With DFT-r2SCAN, we obtain for tetragonal Y$_5$Bi$_4$S (I4/m, #87) a unit-cell parameter a of 9.746 Å and a unit cell dimension c of 6.217 Å. With DFT-r2SCAN, we obtain for tetragonal TiPd$_{12}$Sn$_3$ (P4/mmm, #123) a unit-cell parameter a of 3.976 Å and a unit cell dimension c of 15.89 Å. With DFT-PBEsol, we obtain for a K-for-Ca substitution (site 1 of 2) in monoclinic Ca$_3$V$_2$O$_8$ (C2/m, #12) (16.7% K doping) a unit-cell parameter a of 10.09 Å, a unit-cell edge length b of 5.472 Å, a unit cell dimension c of 6.860 Å, an average nearest-neighbor distance at the 6-coordinate dopant site of 2.640 Å and a relative change in mean atomic volume of 3.703 %. With DFT-r2SCAN, we obtain for a P-for-Se substitution (5-fold site) in monoclinic ordered Rb$_{0.5}$K$_{0.5}$FeSe$_2$ (C2, #5) (1 in every 16 substituted) a unit-cell parameter a of 7.407 Å, a unit-cell edge length b of 12.05 Å, a unit cell dimension c of 5.652 Å, an average nearest-neighbor distance at the 2-coordinate dopant site of 2.216 Å and a relative change in mean atomic volume of -0.507 %. Calculations on a N-for-Ge substitution (site 2 of 5) in monoclinic Ge$_5$Si (P2$_1$, #4) (1 in every 20 substituted) with DFT-r2SCAN yield a unit-cell parameter a of 3.957 Å, a unit-cell edge length b of 6.438 Å, a unit cell dimension c of 10.37 Å, an average nearest-neighbor distance at the 4-coordinate dopant site of 2.192 Å and a relative change in mean atomic volume of -3.491 %. With DFT-PBEsol, we obtain for a N-for-C substitution in orthorhombic Mn$_2$ZrCSi (Cmcm, #63) (1 in every 6 substituted) a unit-cell parameter a of 3.471 Å, a unit-cell edge length b of 10.31 Å, a unit cell dimension c of 6.820 Å, an average nearest-neighbor distance at the 2-coordinate dopant site of 1.753 Å and a relative change in mean atomic volume of -0.227 %. Calculations on a Cu-for-Pd substitution (4-fold site) in trigonal Pd$_2$Si (P31m, #157) (1 in every 18 substituted) with DFT-r2SCAN yield a unit-cell parameter a of 6.463 Å, a unit cell dimension c of 3.479 Å, an average nearest-neighbor distance at the 4-coordinate dopant site of 2.438 Å and a relative change in mean atomic volume of -0.704 %. Calculations on Se substituting for As in Ga4NP2As (P-4m2) (1 in 4) with DFT-r2SCAN yield a unit-cell parameter a of 3.747 Å, a unit cell dimension c of 10.48 Å, an average nearest-neighbor distance at the 4-coordinate dopant site of 2.502 Å and a relative change in mean atomic volume of 0.853 %. With DFT-HSE06, we obtain for a N-for-O substitution (4-fold site) in monoclinic ScHf$_2$NbO$_8$ (C2, #5) (1 in every 16 substituted) a unit-cell parameter a of 5.069 Å, a unit cell dimension c of 10.30 Å, an average distance from the dopant atom to the nearest neighboring atom of 1.922 Å and a relative change in mean atomic volume of 0.578 %. With r2SCAN+D3(BJ), we obtain for rhombohedral TiF (R-3m, #166) a unit-cell parameter a of 2.945 Å, a unit cell dimension c of 20.58 Å, a mass per unit volume of 4.311 g/cm³, an average nearest-neighbour interatomic distance of 2.091 Å and an average interlayer spacing of 6.859 Å. With DFT-r2SCAN, we obtain for MgNiSi3 (I4mm) a unit-cell parameter a of 3.814 Å and a unit cell dimension c of 10.17 Å. With DFT-r2SCAN, we obtain for a Ru-for-Ta substitution in orthorhombic TaVO$_5$ (Pnma, #62) (1 in every 4 substituted) a unit-cell parameter a of 11.84 Å, a unit-cell edge length b of 5.528 Å, a unit cell dimension c of 6.925 Å, an average nearest-neighbor distance at the 6-coordinate dopant site of 1.918 Å and a relative change in mean atomic volume of -2.036 %. With DFT-r2SCAN, we obtain for rhombohedral ordered Ga$_{0.75}$Al$_{0.25}$As (R3m, #160) a unit-cell parameter a of 4.010 Å and a unit cell dimension c of 78.54 Å. With DFT-r2SCAN, we obtain for hexagonal IrB$_3$ (P-6m2, #187) a unit-cell parameter a of 2.916 Å, a unit cell dimension c of 4.615 Å, a mass per unit volume of 10.98 g/cm³, an average nearest-neighbour interatomic distance of 1.825 Å and a minimum nearest-neighbour distance of 1.588 Å. With DFT-r2SCAN, we obtain for a Bi-for-Si substitution (site 1 of 2) in monoclinic Y$_2$Si$_2$O$_7$ (P2$_1$/m, #11) (1 in every 8 substituted) a unit-cell parameter a of 5.122 Å, a unit-cell edge length b of 8.150 Å, a unit cell dimension c of 7.304 Å, an average nearest-neighbor distance at the 4-coordinate dopant site of 2.090 Å and a relative change in mean atomic volume of 1.908 %. With DFT-r2SCAN, we obtain for tetragonal Sr$_2$CaPd$_4$In$_3$ (P-4m2, #115) a unit-cell parameter a of 4.734 Å and a unit cell dimension c of 10.93 Å. With DFT-PBEsol, we obtain for monoclinic ordered Cs$_{1.5}$Rb$_{0.5}$HgSn (Pm, #6) a unit-cell parameter a of 7.057 Å, a unit-cell edge length b of 7.034 Å and a unit cell dimension c of 7.346 Å. Calculations on Ta substituting for Zr (site 4 of 4) in ZrSiC2 (P3m1) (8.33% Ta) with DFT-PBEsol yield a unit-cell parameter a of 3.297 Å, a unit cell dimension c of 22.24 Å, an average nearest-neighbor distance at the 4-coordinate dopant site of 2.043 Å and a relative change in mean atomic volume of -0.603 %. Calculations on monoclinic PdSe$_2$O$_5$ (C2/c, #15) with r2SCAN+rVV10 yield a unit-cell parameter a of 12.17 Å, a unit-cell edge length b of 5.598 Å and a unit cell dimension c of 7.065 Å. As measured, it has a = 12.198, b = 5.55, c = 7.2 Å (193 K, X-ray diffraction, on the paper's own axes). Calculations on monoclinic PdIn (C2/m, #12) with DFT-r2SCAN yield a unit-cell parameter a of 13.15 Å, a unit-cell edge length b of 4.424 Å and a unit cell dimension c of 7.586 Å. With DFT-r2SCAN, we obtain for YNiIn2 (Cmcm) a unit-cell parameter a of 4.304 Å, a unit-cell edge length b of 10.46 Å, a unit cell dimension c of 7.315 Å, a mass per unit volume of 7.605 g/cm³, an average nearest-neighbour interatomic distance of 2.723 Å and an average distance from Y to its 13 nearest neighbors of 3.255 Å. Experiment gives it a = 4.315, b = 10.42, c = 7.3 Å (diffraction, on the paper's own axes). Calculations on tetragonal Nb$_8$Mn (I4/mmm, #139) with DFT-r2SCAN yield a unit-cell parameter a of 9.765 Å, a unit cell dimension c of 3.239 Å, a mass per unit volume of 8.584 g/cm³, an average nearest-neighbour interatomic distance of 2.757 Å and a minimum nearest-neighbour distance of 2.722 Å. With DFT-r2SCAN, we obtain for InGa3AsSb3 (R3m) a unit-cell parameter a of 4.333 Å, a unit cell dimension c of 42.62 Å, a mass per unit volume of 5.494 g/cm³, an average nearest-neighbour interatomic distance of 2.608 Å and a minimum nearest-neighbour distance of 2.461 Å. With DFT-r2SCAN, we obtain for a Mo-for-Si substitution in cubic SiC$_2$N$_4$ (Pn-3m, #224) (1 in every 8 substituted) a unit-cell parameter a of 6.708 Å, an average nearest-neighbor distance at the 4-coordinate dopant site of 1.919 Å and a relative change in mean atomic volume of 3.026 %.